At the DFT (PBEsol) level, H4MnP3NS6 [R3] shows a volume of 16.3 Å³/atom.

According to DFT (PBEsol), Na2CdBr4 [Cmmm] (-0.75% uniaxial strain along [001]) has an onset of strong absorption (10 per μm) of 4.163 eV, a reflectance at 589 nm of 10.89 %, a refractive index at 589 nm of 1.985, an extinction coefficient at 589 nm of 0.000, a refractive index at 193 nm of 2.330 and an extinction coefficient at 193 nm of 1.285.

At the DFT (r2SCAN) level, B3AlP3As [Pmm2] shows a bulk modulus of 135 GPa.

At the DFT-LDA level, rutile germanium dioxide [P4_2/mnm] shows a theoretical smallest direct gap of 1.260 eV. As measured, GeO2 (P42/mnm) has a band gap of 4.68 eV (rutile, 10 K, optical absorption).

At the MACE-MPA-0 (machine-learned potential) level, Sn3GeTe4 [P2/c] (+1.5% uniaxial strain along [001]) shows a volume of 31.5 Å³/atom.

At the DFT (PBEsol) level, Cs3LiPd2H4 [Amm2] shows a formation energy of -0.18 eV/atom.

At the DFT (PBEsol) level, MgBeMn2Te4 [Cm] (uniaxial strain ε = +4.5% along [010]) shows a hole mass (harmonic mean over directions) of 1.129 m_e, a largest spin moment on one atom of 4.135 μB, an energy relative to the unstrained cell of 6.560 meV/atom and a uniaxial stress, positive in tension of 1.641 GPa.

According to LDA+U, YCuF6 [R-3m] has a theoretical band gap of 0.88 eV.

At the r2SCAN+D4 level, C18H14N2S4 [P2_1/c] (-0.5% (100) biaxial strain) shows a volume of 11.0 Å³/atom. Measurements on unstrained C18H14N2S4 (P21/c) find a volume of 11.28 Å³/atom (295 K, diffraction).

At the hybrid DFT (HSE06) level, MoPd7 [I4/mmm] shows a density of states within about 0.2 eV of the Fermi level of 0.637 states/eV per atom, a shear modulus (Hill average) of 74.63 GPa, a Young's modulus (Hill average) of 198.4 GPa, an elastic constant C11 of 272.9 GPa, an elastic constant C12 of 159.6 GPa and an elastic constant C13 of 157.1 GPa.

At the optB88-vdW level, V3B4 [Immm] (uniaxial strain ε = +3% along [001]) shows a density of states within about 0.2 eV of the Fermi level of 0.434 states/eV per atom.

At the DFT-LDA level, Nb2MoWS8 [Pmm2] shows a theoretical band gap of 0.00 eV.

At the hybrid DFT (HSE06) level, strontium hafnium selenide [I4/mcm] shows a theoretical band gap of 1.45 eV.

At the PBEsol0 level, neodymium oxide [P-3m1] shows a magnetic moment of 1.20 μB/atom.

According to DFT (r2SCAN), NiCdF6 [R-3] (+2% uniaxial strain along [0001]) has a theoretical smallest direct gap of 2.019 eV.

At the DFT (r2SCAN) level, La2Ni4CoSi3 [P-4m2] shows a theoretical band gap of 0.00 eV.